1. La4Al3Si [Pmm2]: DFT-r2SCAN volume per atom 28.8 Å³/atom
2. RaV2O6 [C222]: DFT-r2SCAN volume per atom 16.5 Å³/atom
3. C12H10Br4Hg2N4 [P-1]: r²SCAN+rVV10 volume per atom 13.6 Å³/atom [lab value: volume 13.71 Å³/atom (100 K, diffraction)]
4. MgAg6Ga [P4/mmm]: DFT-r2SCAN volume per atom 17.2 Å³/atom
5. BaAu6Zn [R-3m]: DFT-r2SCAN volume per atom 22.5 Å³/atom
6. Co2ScSbO6 [R3]: r²SCAN+U volume per atom 11.1 Å³/atom
7. CaYPd8B2 [P6/mmm]: DFT-r2SCAN volume per atom 15.9 Å³/atom
8. Rb2BaInSb2 [Pmc2_1]: r²SCAN+rVV10 volume per atom 39.0 Å³/atom
9. SrPtZn [P4/nmm]: DFT-r2SCAN volume per atom 22.8 Å³/atom
10. Cs4KAu5 [P4/mmm]: DFT-r2SCAN volume per atom 37.1 Å³/atom
11. La2Pd6B [P-3m1]: DFT-r2SCAN volume per atom 17.7 Å³/atom
12. ScFe3B4 [Cmcm]: DFT-r2SCAN volume per atom 8.9 Å³/atom